Simulation summary

La$_2$Ni$_2$I (P$\bar{6}$m2), (11$\bar{2}$0) in-plane biaxial strain of -1.5% by PBE → average volume per atom 26.4 Å^3/atom
K3CoF6 (Fm-3m) by MACE-MPA-0 (machine-learned potential) → average volume per atom 17.6 Å^3/atom
ZrSi2O6 (C2) by PBE → average volume per atom 16.3 Å^3/atom
Pb$_3$HfTi$_2$O$_9$ (Cmm2) by PBE+U → average volume per atom 13.6 Å^3/atom
rock-salt TiC, pressurized to 9 GPa by MEAM (force field) → average volume per atom 10.4 Å^3/atom [experiment: TiC (Fm-3m) at ambient pressure: volume = 10.13 Å³/atom (diffraction)]
PbSe (Fm$\bar{3}$m), pressurized to 4 GPa by WC → average volume per atom 27.0 Å^3/atom [experiment: PbSe (Fm-3m) at ambient pressure: volume = 28.71 Å³/atom (diffraction)]
corundum-type Ga$_2$O$_3$, pressurized to 3 GPa by GFN1-xTB (tight binding) → average volume per atom 10.2 Å^3/atom [experiment: Ga2O3 (C2/m) at ambient pressure: volume = 10.44 Å³/atom (273 K, diffraction)]
NbTi3O8 (C2/m), -2.4% biaxial strain in the (100) plane by r2SCAN → average volume per atom 10.6 Å^3/atom
GeScSbS$_4$ (I$\bar{4}$m2) by PET-OMAD-S (machine-learned potential) → average volume per atom 21.3 Å^3/atom
SnReTe4 (P2/m) by rev-vdW-DF2 → average volume per atom 28.1 Å^3/atom
LiVF3 (R-3), -1.5% biaxial strain in the (0001) plane by PBEsol → average volume per atom 9.9 Å^3/atom
Cu$_2$InAlO$_4$ (P$\bar{3}$m1) by MACE-MPA-0 (machine-learned potential) → average volume per atom 12.3 Å^3/atom